{"compound": "Y2ScInN4", "space_group": "Cmmm", "method": "optB88-vdW", "formation enthalpy [eV per atom]": -1.7}
{"compound": "SnPd2Lu", "space_group": "Fm-3m, cubic", "system": "constrained to the ScPd2Sn lattice", "method": "r²SCAN", "λ": 0.633, "electronic MFP λe (T = 300 K) [nm]": 5.056, "measured": "unstrained SnPd2Lu (Fm-3m): electron–phonon coupling constant = 0.58 (polycrystal, by McMillan's formula, inverted McMillan formula from Tc and the Debye temperature)"}
{"compound": "TaNb2", "space_group": "Cmcm", "method": "BLYP", "D(E) averaged from about 0.2 eV below to about 0.2 eV above EF [states/eV per atom]": 1.630}
{"compound": "LiLuC2O6", "space_group": "R-3", "system": "+0.8% uniaxial strain along [0001]", "method": "r²SCAN", "calculated smallest valence-to-conduction band gap at the same k-point [eV]": 5.668}
{"compound": "InLiNa2Br2Cl4", "space_group": "P1, triclinic", "method": "PBEsol", "bulk elastic modulus [GPa]": 14}
{"compound": "NbLa2AsO8", "space_group": "I-4m2, tetragonal", "system": "(100) in-plane biaxial strain of +2%", "method": "r²SCAN", "remark": "without LO-TO splitting", "ω_max(Γ) [cm⁻¹]": 866}
{"compound": "InCaSiH", "space_group": "P3m1, trigonal", "method": "optB88-vdW", "softest optical mode frequency at q = 0 (negative if unstable) [cm⁻¹]": 122.9}
{"compound": "Pt3MgO8", "space_group": "R-3m, rhombohedral", "method": "LDA", "remark": "doubtful: it includes the strain energy of another functional's geometry", "formation enthalpy [eV per atom]": -1.1}
{"compound": "CoPS", "space_group": "Pmn2_1, orthorhombic", "system": "[100] axis strained uniaxially by +2%", "method": "HSE06", "calculated smallest valence-to-conduction band gap at the same k-point [eV]": 2.089, "energy relative to the unstrained structure [meV atom⁻¹]": 4.121, "σ_uniaxial (tensile > 0) [GPa]": 4.950}
{"compound": "AsSeCl", "space_group": "C2/m", "system": "at 1 GPa", "method": "rVV10", "softest optical mode frequency at q = 0 (negative if unstable) [cm⁻¹]": 64.43}
{"compound": "ThCa2S4", "space_group": "Cmmm, orthorhombic", "system": "[001] axis strained uniaxially by -1.5%", "method": "r2SCAN+D3(BJ)-ATM", "energy relative to the unstrained structure [meV atom⁻¹]": 1.816, "σ_uniaxial (tensile > 0) [GPa]": -1.435}
{"compound": "Ga4ZnAs4S", "space_group": "R3m, rhombohedral", "method": "PET-OMat-S (machine-learned potential)", "softest optical mode frequency at q = 0 (negative if unstable) [cm⁻¹]": 41.69}
{"compound": "AlSc2N3", "space_group": "Immm, orthorhombic", "system": "[001] axis strained uniaxially by -1%", "method": "PET-MAD-S 1.6+D3(BJ) (machine-learned potential)", "energy relative to the unstrained structure [meV atom⁻¹]": 1.458, "σ_uniaxial (tensile > 0) [GPa]": -4.668}
{"compound": "IrLiSe2", "space_group": "P-3m1, trigonal", "method": "r²SCAN", "directional harmonic mean hole mass ⟨1/mh*⟩⁻¹ [mₑ]": 0.697}
{"compound": "Zn2CdMg2Se5", "space_group": "R3m, rhombohedral", "system": "(0001) in-plane biaxial strain of +0.5%", "method": "r²SCAN", "out-of-plane strain normal to (0001) [%]": -0.360}
{"compound": "Al2Mo3Nb3", "space_group": "Pmm2, orthorhombic", "method": "PBEsol", "λ": 0.815, "electronic MFP λe (T = 300 K) [nm]": 1.654}